DFT results

Crystal  Symmetry  System  Theory  Remark  Result  measured
Ti2PbBaO6  P4/mmm, No. 123  -  r²SCAN  -  mean atomic volume 12.5 Å³/atom  -
ZrSi2  Fddd, No. 70  -  PW91  -  electronic density of states near the Fermi level (within about 0.2 eV) 0.337 states/eV per atom  -
Co3Pd2RuSi3  Amm2, No. 38  -  optB88-vdW  -  electronic density of states near the Fermi level (within about 0.2 eV) 0.873 states/eV per atom; spin polarization around the Fermi energy -31.13 %; maximum local spin moment 0.796 μB  -
Y2LuLaO6  P3m1, No. 156  (0001)-plane biaxial strain: -0.75%  rev-vdW-DF2  -  theoretical lowest direct bandgap 4.147 eV  -
ZnGaInO4  R3m, No. 160  ε_biax = +1.5% in the (0001) plane, all other strains zero  HSE03  -  theoretical energy gap 2.44 eV  unstrained ZnGaInO4 (R-3m): band gap 3.5 eV (single crystal)
TiHfSe4  -  freestanding sheet  AM05  doubtful  electronic density of states near the Fermi level (within about 0.2 eV) 0.178 states/eV per atom  -
Ca2SrP2O8  R-3m  -  vdW-DF-cx  -  average electron effective mass 1.52 m₀  -
Sn3S5Se  P3m1, No. 156  +2% [11-20] uniaxial strain, lateral dimensions fixed  PBE0@PBE  -  theoretical energy gap 2.09 eV  -
GaAl2N3  P3m1  -2% biaxial strain in the (0001) plane  LDA  -  average electron effective mass 0.31 m₀  -
PbGe2C  P3m1, No. 156  at p = 2 GPa  r2SCAN+rVV10  -  volumetric change -2.513 %  -
GaIn3P4  P3m1, No. 156  -  HSE06+D3(BJ)  -  theoretical lowest direct bandgap 1.360 eV  In0.75Ga0.25P (P63mc): band gap 1.6 eV (nanostructure, 10 K, photoluminescence assigned to band-to-band emission)
SiGe  R-3m, No. 166  -  PET-OMAD-S (machine-learned potential)  -  C44 40.28 GPa; Poisson's ratio νH in the Hill approximation 0.250; Vickers hardness (empirical model) 6.885 GPa; vL (polycrystal) 5.892 km/s; S-wave velocity of the polycrystalline material 3.402 km/s; ΘD (elastic) 406.1 K  -
PbZnPAs  P3m1, No. 156  same cell size and shape as ZnSnPAs  MACE-MPA-0 (machine-learned potential)  -  bulk modulus B0 66 GPa  -
Cd3Au2Ni3  Pmmm, No. 47  (001)-plane biaxial strain: +0.8%  PBE  -  d_max from Ni to its first coordination shell 2.941 Å; strain along the (001) plane normal -0.974 %  -
NbVO4  P-4m2, No. 115  same cell size and shape as LuNbO4  SCAN  -  magnetic moment per atom 0.33 μB per atom  -
CdF2  -  sheet  rSCAN  -  theoretical lowest direct bandgap 4.563 eV  -